Computed values

Compound, Space group, System, lab value, Method, Result
UNi5 intermetallic, No. 216, biaxially strained by +3% in the (001) plane, "unstrained UNi5 (face-centered cubic, F-43m): density = 11.31 g/cm³", r2SCAN meta-GGA, density 11.45 g/cm³; mean distance to the nearest neighbour 2.471 Å; shortest distance from U to its first shell of neighbours 2.728 Å; longest distance from U to its first shell of neighbours 2.928 Å; strain normal to the (001) plane -3.210 %
diphosphorus trisulfide, No. 62, -, -, rev-vdW-DF2, density 2.629 g/cm³; mean distance to the nearest neighbour 2.163 Å; lattice constant a 10.81 Å; lattice constant b 3.368 Å; lattice constant c 10.98 Å; mean distance from the P site to its first shell of neighbours 2.335 Å
Fe2NiPb intermetallic, No. 123, -, -, r2SCAN meta-GGA, density 10.82 g/cm³; mean distance to the nearest neighbour 2.646 Å; lattice constant a 3.742 Å; lattice constant c 4.140 Å; mean distance from the Pb site to its 12 nearest neighbours 2.742 Å
Nb5Pb intermetallic, No. 65, -, -, r2SCAN meta-GGA, density 9.870 g/cm³; mean distance to the nearest neighbour 2.842 Å; lattice constant a 4.677 Å; lattice constant b 13.82 Å; lattice constant c 3.497 Å; mean distance from the Pb site to its 14 nearest neighbours 3.120 Å
Mn4Co8SnPb3, Pm-3m, +0.8% uniaxial strain along [001], -, DFT (PBEsol), density 11.09 g/cm³; mean distance to the nearest neighbour 2.572 Å; shortest distance from Co to its first shell of neighbours 2.553 Å; longest distance from Co to its first shell of neighbours 3.059 Å; mean transverse strain -0.300 %
Ba6Au3Sb2As, C2/m, C2/m order, -, HSE06 hybrid DFT, density 7.018 g/cm³; mean distance to the nearest neighbour 3.480 Å; lattice constant a 10.01 Å; lattice constant b 17.35 Å; lattice constant c 10.01 Å; β of the conventional cell 109.5 °
cesium lithium iridium oxide (Cs2LiIrO6), No. 225, -, -, DFT (PBEsol), density 6.266 g/cm³; mean distance to the nearest neighbour 2.136 Å; lattice constant a 8.409 Å; mean distance from the Li site to its 6 nearest neighbours 2.340 Å
ZrSi6CGe6, R3m, -, -, r2SCAN meta-GGA, density 4.157 g/cm³; mean distance to the nearest neighbour 2.301 Å; lattice constant a 3.813 Å; lattice constant c 67.35 Å; mean distance from the Zr site to its first shell of neighbours 2.059 Å
Mg3Y2Lu2Co2 intermetallic, No. 12, ordered C2/m structure with 75% unlike-atom pairs, -, r2SCAN meta-GGA, density 5.751 g/cm³; mean distance to the nearest neighbour 2.728 Å; lattice constant a 16.23 Å; lattice constant b 7.340 Å; lattice constant c 7.415 Å; β of the conventional cell 110.1 °
Li7SbO6, No. 146, -, "a = 5.393, c = 15.084 Å (diffraction)", r2SCAN meta-GGA, density 3.460 g/cm³; mean distance to the nearest neighbour 1.911 Å; lattice constant a 5.528 Å; lattice constant c 14.49 Å; mean distance from the Sb site to its 6 nearest neighbours 2.007 Å
Sc5AsTe4, No. 71, -, -, r2SCAN meta-GGA, density 5.489 g/cm³; mean distance to the nearest neighbour 2.839 Å; lattice constant a 4.073 Å; lattice constant b 5.786 Å; lattice constant c 20.80 Å; mean distance from the Te site to its 6 nearest neighbours 2.952 Å
zinc telluride, -, -, "density = 5645 kg/m³ (sphalerite), a = 6.101 Å (powder, X-ray diffraction)", r2SCAN meta-GGA, density 5.609 g/cm³; mean distance to the nearest neighbour 2.647 Å; lattice constant a 6.114 Å; mean distance from the Zn site to its 4 nearest neighbours 2.647 Å